When monoclinic ordered Ba0.5Sr0.5TiO3 (Cm) (ε_biax = +2% in the (001) plane) is calculated with DFT-HSE06, the computed lowest direct bandgap is 4.101 eV. In experiments on Ba0.5Sr0.5TiO3 (alloy, Pm-3m), the smallest direct gap is 3.96 eV (film, optical transmittance).